Computed values

LDA predicts that zinc substituting for indium in GaInO3 (space group R32) (site fraction 1/8) has a net spin magnetic moment per cell of 0.989 Bohr magnetons and a largest atomic spin magnetic moment of 0.095 Bohr magnetons.
GGA-PBEsol gives a B11 CuTi(100) slab (4.7 Å thick) a near-Fermi-level density of states (DOS, window half-width ≈ 0.2 eV) of 1.144 states/eV per atom.
Experiment gives bulk As2BaZn2 (tetragonal ThCr2Si2-type (beta), I4/mmm) a band gap of 0.23 eV (ceramic, four-probe dc conductivity). GGA-PBEsol gives a β-As2BaZn2(101) slab (11.7 Å thick) a computed band gap Eg of 0.34 eV.
vdW-DF2 predicts that an Al4CuRu(11-20) slab (space group R-3m) (6.1 Å thick) (remark: doubtful: it includes the strain energy of another functional's geometry) has a surface energy γ of 1.22 J/m².
PBE+D3(BJ) gives a sheet of WMoS3Se (space group Cm) (2 layers) (remark: doubtful) a conduction-band effective mass of 0.80 mₑ.
optB86b-vdW gives a 2D sheet of MoTe4W (space group Pmn2_1) (1 layer thick) (remark: doubtful: it includes the strain energy of another functional's geometry) a heat of formation of -0.07 eV/atom.
GGA-PBEsol gives NbSi4Ti (space group Pmma) a heat of formation of -0.59 eV/atom.
GGA-PBE predicts that As3Ca2Cs4Rb (space group I4/mmm) (remark: doubtful: the gap is so narrow that the bands may be inverted) has a conduction-band effective mass of 0.18 mₑ.
GGA-PBEsol predicts that a (110) film of MnRh (about 8 Å thick, with Ti for the outermost Mn) has an electron work function of 4.62 eV.
PW91 gives a Co3Fe2(001) slab (space group I4/mmm) (21.3 Å thick) an electron work function of 3.74 eV.
LDA gives arsenic substituting for selenium (next to 3 Bi) in a sheet of Bi3SbSe3Te3 (site fraction 1/6) (remark: doubtful) an electron work function of 5.55 eV.
GGA-PBE predicts that neutral interstitial nitrogen in alpha-C2N3Rb (24-atom cell, chemical potentials of the pure elements) (remark: doubtful: it includes the strain energy of another functional's geometry) has an E_form of 2.35 eV.
r²SCAN predicts that a CNb2P(11-20) slab (space group P6_3/mmc) (6.5 Å thick) has a surface energy γ of 2.54 J/m².
When undoped CdSnO3 (Pnma) is measured, the optical gap is 3.0 eV (at an unstated temperature). B3LYP predicts that Al substituting for Sn in CdSnO3 (space group R32) (1 in 6) has a computed maximum bandgap in the neighbourhood of the Fermi energy of 1.558 eV, a computed E_gap (HOMO-LUMO) of 0.000 eV, a net spin magnetic moment per cell of 1 Bohr magnetons and a largest atomic spin magnetic moment of 0.170 Bohr magnetons.
GGA-PBE predicts that a neutral N interstitial in PdCo3Si8 (space group Cmmm) (24-atom cell, from the pure elements) (remark: doubtful: it includes the strain energy of another functional's geometry) has an E_form of 1.81 eV.
GGA-PBE predicts that cobalt substituting for indium in In2N5Sc3 (space group C2/m) (site fraction 1/6) has an a of 10.16 Å, a cell parameter along the b axis of 4.562 Å, a unit cell dimension c of 7.156 Å, an average bond length at the dopant site (6 nearest neighbors) of 2.178 Å and a lattice volume change on a per-atom basis of -2.703 %.